formula  space group  case  theory  remark  result  expt.
Cd5MgO6  P31m, #157  -  PBEsol  -  formation energy from the elements -1.3 eV per atom  -
wurtzite SZn  -  (11-20) surface plane, thickness t = 3.8 Å  PBE+D3  doubtful: it includes the strain energy of another functional's geometry  γ_surf 0.6 J/m²  -
Bi2S3  R-3m, #166  nanosheet, 2-layer stack  HSE06@PBE  -  valence band maximum below the vacuum level 6.4 eV  -
MnS  Fm-3m, #225  (110) surface plane, thickness t = 6.8 Å  PBEsol  doubtful: it includes the strain energy of another functional's geometry  γ_surf 1.0 J/m²  -
iridarsenite (As2Ir)  -  (010) surface plane, thickness t = 9.1 Å  PBE  -  E_vac − EF 4.9 eV  -
Na3O4V  I-42m, #121  molybdenum substituting for vanadium (Mo_V), 1 of 4 replaced  r2SCAN  -  calculated widest gap in the density of states around EF 3.405 eV; calculated E_gap (HOMO-LUMO) 0.719 eV  -
rock-salt NaCl  Fm-3m  (110) surface, 4.0 Å film  r2SCAN  -  calculated bandgap energy 5.3 eV  bulk NaCl (NaCl structure, Fm-3m): band gap = 8.6 eV
TlSbPBr  R3m  (11-20) surface, 6.0 Å film  PBE  -  EA 4.0 eV  -
ordered Cd0.5Zn0.5Se0.75Te0.25  Cm, #8  (010) surface plane, thickness t = 8.4 Å  PBE0@PBE  -  calculated bandgap energy 3.1 eV  -
cotunnite (Cl2Pb)  -  neutral chlorine vacancy defect (Vac_Cl) (3-fold site), Cl-rich limit, 24-atom supercell  PET-OMat-S (machine-learned potential)  -  energy of formation 3.1 eV  -
CdMnZnTe3  Imm2  (010) surface, 4.4 Å film  PBEsol  -  maximum site-projected spin moment 4.174 μ_B  -
delta-GaSe  P63mc  sheet, 2 layers  PBE+D4  -  EA 4.1 eV  GaSe (phase not stated): electron affinity = 3.35 eV
ordered Na0.5Li0.5Ta0.5Nb0.5O3  R3, #146  -  PBE  doubtful: it includes the strain energy of another functional's geometry  formation energy from the elements -2.6 eV per atom  -
cubic antiperovskite Ca3NP  -  -  PBEsol  -  length of lattice vector a 4.673 angstrom; mass density 2.689 g/cm³; ⟨dNN⟩ 2.530 angstrom; average distance d_avg from P to the 12 nearest atoms 3.304 angstrom  a = 4.73 Å (diffraction)
FeHfSi  Pnma, #62  (010) surface plane, thickness t = 5.9 Å  PBE  doubtful: it includes the strain energy of another functional's geometry  γ_surf 2.7 J/m²  -
C40 NbSi2  P6422  (0001) surface, 11.0 Å film  vdW-DF-C09  doubtful: it includes the strain energy of another functional's geometry  γ_surf 2.7 J/m²  -
Al6P3Sb2As  C2  (100) surface, 18.4 Å film  HSE06@PBE  -  calculated smallest direct gap 1.365 eV  -
AlO3Sc  R3c, #161  lead substituting for aluminum (Pb_Al), doped with 25% lead  PBE0  -  calculated widest gap in the density of states around EF 2.691 eV; calculated E_gap (HOMO-LUMO) 1.752 eV; total spin magnetic moment of the cell 1 μ_B; maximum site-projected spin moment 0.158 μ_B  -
W2MoS3Se3  Cm  sheet, 2 layers  PET-OMat-S+D3(BJ) (machine-learned potential)  -  cleavage energy 0.5 J/m²  -
half-Heusler AlGeLi  -  phosphorus substituting for germanium (P_Ge), 1 of 16 replaced  r2SCAN  -  electronic DOS in a window of about ±0.4 eV centered on the Fermi energy 0.091 states/eV per atom  -
ordered W0.5Mo0.5O3  Pm, #6  nanosheet, 2-layer stack  PBEsol  doubtful  valence band maximum below the vacuum level 8.7 eV  -
LuYIr6BC3  P-6m2  -  PBE  -  mass density 15.36 g/cm³; ⟨dNN⟩ 2.343 angstrom; length of lattice vector a 5.384 angstrom; c 6.305 angstrom; average distance d_avg from B to the 6 nearest atoms 2.251 angstrom; average distance d_avg from C to the 6 nearest atoms 2.202 angstrom  -
Au2PdSn3  P-3m1  Zn substituting for Pd, 16.7% Zn  r2SCAN  -  electronic DOS in a window of about ±0.4 eV centered on the Fermi energy 0.361 states/eV per atom  -
C3NbSi2  P3m1, #156  boron substituting for carbon (B_C) (site 2 of 6), doped with 16.7% boron  LDA  -  electronic DOS in a window of about ±0.4 eV centered on the Fermi energy 0.268 states/eV per atom  -
BaAg2As2  I4/mmm  (100) surface, 9.0 Å film  PBEsol  -  electronic DOS in a window of about ±0.2 eV centered on the Fermi energy 0.235 states/eV per atom  -
FeSTe  Pmn2_1, #31  -  PBE  doubtful: it includes the strain energy of another functional's geometry  formation energy from the elements -0.3 eV per atom  -
NaBiSSe  R3m  (11-20) surface, 6.2 Å film  HSE06@PBE  -  calculated smallest direct gap 1.421 eV  -
Ge2Ni2Sr  I4/mmm, #139  (100) surface plane, thickness t = 8.4 Å  PBEsol  -  E_vac − EF 4.0 eV  -
FeB-type HfSi  Pnma  (001) surface, 10.5 Å film  SCAN  -  electronic DOS in a window of about ±0.2 eV centered on the Fermi energy 0.568 states/eV per atom  -
LaLuO3  P2_1/m, #11  (010) surface plane, thickness t = 5.6 Å  HSE06@PBE  -  valence band maximum below the vacuum level 5.1 eV  -
As2BeGe  R3m, #160  (11-20) surface plane, thickness t = 3.8 Å  LDA  -  γ_surf 0.8 J/m²  -
BiSbTe3  R-3m, #166  nanosheet, 1-layer  optB88-vdW  -  EA 4.5 eV  -